Computed values

- BaCo2Cr2O8 [R-3]: PBE+U maximum spin magnetic moment on a single atom 2.040 μB
- TiMo2S3Se3 [P3m1]: DFT-LDA (remark: doubtful: it includes the strain energy of another functional's geometry) E_form -0.99 eV atom⁻¹
- Gd3Ni6Ga2 [Im-3m]: PBE+U maximum spin magnetic moment on a single atom 6.960 μB
- Pt2Pd2GeSi3 [Pm], -1.2% uniaxial strain along [100]: r2SCAN meta-GGA a 5.559 angstrom, cell length b 3.602 angstrom, c 6.082 angstrom, density ρ 10.36 g/cm3, mean nearest-neighbour (NN) spacing 2.430 angstrom, minimum first-shell distance around Pt 2.415 angstrom
- rhombohedral Bi2Se3 [R-3m]: PET-OMat-S+D3(BJ) (machine-learned potential) lowest zone-center optical phonon frequency (negative if imaginary) 41.37 cm-1
- Y2ZrSiO7 [Cm]: BLYP+U (remark: doubtful) hole effective mass (harmonic mean over directions) 5.142 m0
- YInN2 [R-3m]: SCAN electron band mass 0.20 m0
- TaVN [P3m1]: revPBE electronic DOS in a window of about ±0.2 eV centered on the Fermi energy 0.510 states/eV per atom, Fermi velocity averaged over the Fermi surface 4.445 10⁵ m/s
- MnCoOS [Cm], [010] axis strained uniaxially by +1%: DFT (PBE) cell volume per atom 13.8 Å³/atom
- Pb3HfTi2O9 [Cmmm], at 12 GPa: PBEsol0 calculated band gap Eg 3.90 eV
- orthorhombic CaCl2 [Pnnm]: PET-OMAD-S (machine-learned potential) cell volume per atom 27.7 Å³/atom; vs measured: volume = 28.09 Å³/atom (diffraction)
- ScGa2AlSe6 [R3]: DFT (PBE) calculated direct band gap 0.687 eV
- MoO3, nanosheet, εyy = +1%, other strain components zero, y in-plane and ⊥ shortest lattice vector: r2SCAN meta-GGA calculated band gap Eg 2.40 eV
- HfZr2TiO8 [Pmm2]: DFT (PBE) calculated direct band gap 2.289 eV
- FeSbO4 [F222], +1.6% biaxial strain in the (100) plane: r2SCAN+rVV10 magnetic moment 0.00 Bohr magnetons per atom
- ordered Cd0.2Zn0.8S [R3m]: DFT (PBEsol) calculated band gap Eg 1.53 eV; vs measured: Cd0.2Zn0.8S (alloy, F-43m): band gap = 3.25 eV (film, 190 nm, optical absorption)
- NbNiSi [F-43m]: DFT (PBEsol) density ρ 6.744 g/cm3, mean nearest-neighbour (NN) spacing 2.431 angstrom, a 5.614 angstrom, mean bond length between the Nb site and its 4 nearest neighbours 2.431 angstrom
- K2TaSbO6 [P4/mmm]: rSCAN calculated direct band gap 2.035 eV
- CaBe2Ge2-type ThNi2P2: r2SCAN+rVV10 calculated band gap Eg 0.00 eV
- Ni2In-type Rb2S: DFT (PBEsol) (remark: without LO-TO splitting) highest-frequency Γ mode without LO–TO splitting 172 cm-1
- Mo2Se3Te [P3m1], -1.5% uniaxial strain along [11-20], other dimensions held: PBE+D3(BJ) strain energy 2.627 meV/atom, uniaxial stress (tension positive) -2.760 GPa
- MnFe3Pt2Co2 [Pmmm]: DFT (PBE) (remark: doubtful: it includes the strain energy of another functional's geometry) E_form -0.07 eV atom⁻¹
- CuInP2Se6, nanosheet, uniaxially strained by +2% along a shortest lattice vector, transverse dimensions unchanged: DFT (PBEsol) strain energy 2.283 meV/atom, uniaxial stress as force per unit width (positive for tension) 1.059 N/m
- EuZn2PAs [P3m1]: DFT (PBE) maximum spin magnetic moment on a single atom 6.564 μB